| crystal | symmetry | system | theory | volume [Å³ per atom] | experimental value |
|---|---|---|---|---|---|
| RbSc3Te4 | No. 194 | - | r2SCAN+rVV10 | 29 | - |
| Ca2SnGe2 | No. 127 | - | DFT (r2SCAN) | 25 | - |
| Nb2PdSe6 | C2/m | - | r2SCAN+rVV10 | 22 | - |
| Sc2Rh5ZnB2 | No. 127 | - | DFT (r2SCAN) | 13 | - |
| HoScOs | No. 62 | - | DFT (r2SCAN) | 21 | - |
| KNi4P2 | No. 65 | - | DFT (r2SCAN) | 16 | - |
| CaAg2Au4 | No. 139 | - | DFT (r2SCAN) | 20 | - |
| ScSbO3 | R3m | - | DFT (r2SCAN) | 15 | - |
| Mg3Zr5 | No. 166 | without spin polarization | DFT (r2SCAN) | 23 | - |
| Ba2Pd6As5 | No. 139 | - | DFT (r2SCAN) | 21 | - |
| LiTl4F5 | No. 87 | - | r2SCAN+rVV10 | 17 | - |
| K2Sn(BO3)2 | R-3m | - | DFT (r2SCAN) | 12 | - |
| ScHf2NbCo8 | No. 160 | - | DFT (r2SCAN) | 13 | - |
| Y2Al3 | Fdd2 | - | DFT (r2SCAN) | 23 | - |
| Sc3ZrO | R3m | - | DFT (r2SCAN) | 19 | - |
| Mg3Te2Se | No. 36 | - | r2SCAN+rVV10 | 31 | - |
| PdSiS3 | No. 12 | - | DFT (r2SCAN) | 22 | - |
| Cu2MgSnTe4 | No. 121 | - | DFT (r2SCAN) | 30 | - |
| AlSiTe3 | No. 162 | - | r2SCAN+D4 | 29 | - |
| Zr4AuIn3 | No. 123 | - | DFT (r2SCAN) | 21 | - |
| A15 V3Sb | Pm-3n | - | DFT (r2SCAN) | 15 | volume 15.07 Å³/atom (diffraction) |
| Ca2LaN | No. 129 | - | DFT (r2SCAN) | 29 | - |
| manganese gallate | No. 227 | - | r2SCAN+U | 11 | - |
| Sr(SeH)I | P63mc | - | r2SCAN+rVV10 | 31 | - |
| InV2O5 | Cmcm | - | DFT (r2SCAN) | 12 | - |
| ScRhSi | Pnma | no spin | DFT (r2SCAN) | 16 | - |
| Ba3Nb4O12 | No. 229 | - | hybrid DFT (HSE06) | 14 | - |
| Tb3GaO6 | No. 36 | - | r2SCANh | 13 | volume 13.64 Å³/atom (diffraction) |
| La3Y2Bi3 | No. 193 | - | r2SCAN+rVV10 | 32 | - |
| Cu3In3O8 | P21/c | - | r2SCAN+rVV10 | 12 | - |
| Fe5GaGe2 | No. 139 | - | DFT (r2SCAN) | 13 | - |
| AgZnInSe3 | No. 20 | - | hybrid DFT (HSE06) | 26 | - |